Q: What does DFT (r2SCAN) give for the (0001) hexagonal Pb3Sn surface in P63/mmc (5.6-Å-thick slab) (remark: doubtful)?
A: The DOS within ~0.2 eV of E_F is 0.500 states/eV per atom.

Task: estimate the DFT (PBEsol) result for Sc2TaNbO8 in P1.
Answer: ΔE_f -3.22 eV atom⁻¹

Task: estimate the PBE+D3 result for the (110) surface of ZnSnSb2 in I-42d (6.7 Å film) (remark: doubtful: it includes the strain energy of another functional's geometry).
Answer: surface energy γ 0.63 J m⁻²

Task: estimate the PET-OMat-S+D3(BJ) (machine-learned potential) result for InGaSe2 in R3m.
Answer: bulk modulus B_0 30 GPa

Task: estimate the SevenNet-0+D3(BJ) (machine-learned potential) result for the (100) orthorhombic Mg6SiGe2 surface in Immm (6.8-Å-thick slab).
Answer: surface energy γ 1.01 J m⁻²

Q: What does PBE0@PBE give for a (110)-oriented surface of GaP (gallium(III) phosphide) (9.7-Å-thick slab)?
A: The ionization energy is 6.11 eV.
In experiments on it, the ionisation energy is 5.98 eV (single crystal, (110) face, 1x1 surface).

Q: What does PET-OMAD-S (machine-learned potential) give for the (010) orthorhombic In3PAs2 surface in Imm2 (6.3-Å-thick slab)?
A: The surface energy γ is 0.57 J m⁻².

Task: estimate the r2SCAN+D3(BJ) result for rhombohedral Al2CTe in R3m.
Answer: conduction-band effective mass 0.31 m_e

Task: estimate the revPBE result for TaC in Immm.
Answer: DOS within ~0.4 eV of E_F 0.310 states/eV per atom

Task: estimate the BLYP result for a (110)-oriented surface of cubic Ta (tantalum metal) in Im-3m (9.3-Å-thick slab).
Answer: surface energy γ 1.75 J m⁻²
When Ta (Im-3m) is measured, the mean surface energy is 2.5 J/m² (solid-vapor, at the melting point).

Task: estimate the DFT (PBE) result for orthorhombic InGa2P2As in Imm2.
Answer: unit cell dimension a 4.036 Å, unit-cell parameter b 12.18 Å, unit-cell parameter c 5.739 Å, theoretical density 4.606 g/cm^3, average nearest-neighbor distance 2.435 Å and shortest interatomic distance 2.388 Å

Q: What does PET-MAD-S 1.6 (machine-learned potential) give for AlInGaPSb2 in C2221?
A: The ΔE_f is -0.29 eV atom⁻¹.

Task: estimate the DFT (LDA) result for the (11-20) surface of Nb2C in P-3m1 (6.3 Å film) (remark: doubtful: it includes the strain energy of another functional's geometry).
Answer: surface energy γ 3.58 J m⁻²

Task: estimate the DFT (LDA) result for monoclinic NbW3Se3S5 in Pm.
Answer: DOS within ~0.4 eV of E_F 0.388 states/eV per atom

Q: What does HSE03 give for the neutral point defect Vac_O in ferroelectric lithium metatantalate (supercell of 40 atoms)?
A: The calculated width of the largest electronic gap close to E_F is 3.649 eV and the calculated highest occupied to lowest unoccupied eigenvalue gap is 1.103 eV.
In the lab, undoped LiTaO3 (R3c) shows a band gap of 4.7 eV.

Task: estimate the SevenNet-l3i5 (machine-learned potential) result for orthorhombic CoNiCuAl3 in Amm2 (remark: without LO-TO splitting).
Answer: highest phonon wavenumber at q = 0 (without LO–TO splitting) 325 1/cm

Q: What does MACE-MPA-0 (machine-learned potential) give for monoclinic CoNiSi4 in C2/m?
A: The cell volume per atom is 13.1 Å³/atom.

Q: What does rev-vdW-DF2 give for As substituting for Ge in YCo2Ge2 in I4/mmm (1 in 10) (remark: doubtful: the average over energy may be far from the value at the Fermi level itself, and can even change the other way)?
A: The DOS within ~0.4 eV of E_F is 0.675 states/eV per atom.

Task: estimate the DFT (PBEsol) result for PdInSn2 in P-3m1.
Answer: cell volume per atom 23.7 Å³/atom

Q: What does DFT (r2SCAN) give for monoclinic Al5SbPAs3 in Cm (remark: doubtful)?
A: The conduction-band effective mass is 0.33 m_e.

Q: What does DFT (PBEsol) give for the (110) surface of Tl2WCl6 in Fm-3m (14.2 Å film) (remark: doubtful: it includes the strain energy of another functional's geometry)?
A: The surface energy γ is 0.12 J m⁻².

Task: estimate the DFT (PBEsol) result for orthorhombic Ta3B4 in Immm.
Answer: unit cell dimension a 3.126 Å, unit-cell parameter b 3.272 Å and unit-cell parameter c 13.98 Å
When it is measured, a = 3.133 Å (on the paper's own axes).

Q: What does DFT (PBE) give for a film, in (110) orientation, of Mg2Pb (dimagnesium plumbide) (ca. 10 Å thick, outermost lead exchanged for silicon) (remark: doubtful)?
A: The vacuum work function is 3.42 eV.

Task: estimate the DFT (PBE) result for InAl2GaO6 in R3.
Answer: bulk modulus B_0 191 GPa

Q: What does PET-MAD-S 1.6 (machine-learned potential) give for cubic Ga3BP4 in P-43m?
A: The VRH shear modulus G is 66.03 GPa, the Young's modulus E in the Hill approximation is 160.9 GPa, the ω_max(Γ) of the simulation cell is 573.8 1/cm, the GaP–BP mixing energy (F-43m endmembers as reference) is 137.6 meV/atom, the ν_H is 0.218 and the empirically predicted hardness H_V is 9.970 GPa.

Q: What does DFT (r2SCAN) give for a 2D sheet of Hf4Zr2Se7S5?
A: The ionization energy is 6.10 eV.

Q: What does MACE-MPA-0+D3(BJ) (machine-learned potential) give for the (010) orthorhombic GaAl2N3 surface in Imm2 (9.4-Å-thick slab)?
A: The surface energy γ is 2.59 J m⁻².

Q: What does r2SCAN+D3(BJ) give for trigonal GeSSe in P3m1?
A: The cell volume per atom is 21.3 Å³/atom.

Q: What does PBEsol+D3(BJ) give for the (010) monoclinic Sn2Ge2C surface in Cm (7.9-Å-thick slab)?
A: The ionization energy is 4.32 eV.

Task: estimate the DFT (r2SCAN) result for the point defect Pb_Al in rhombohedral ScAlO3 (scandium orthoaluminate) in R3c (12.5% Pb substitution).
Answer: net spin magnetization integrated over the cell 1 μ_B and maximum site-projected spin moment 0.267 μ_B

Q: What does AM05 give for the (11-20) rhombohedral NbSiC2 surface in R3m (8.0-Å-thick slab)?
A: The calculated bandgap is 0.00 eV.

Task: estimate the DFT (PBE) result for the point defect Mg_In in trigonal InGa2P2Sb in P3m1 (substitution level 1/4).
Answer: DOS within ~0.4 eV of E_F 0.128 states/eV per atom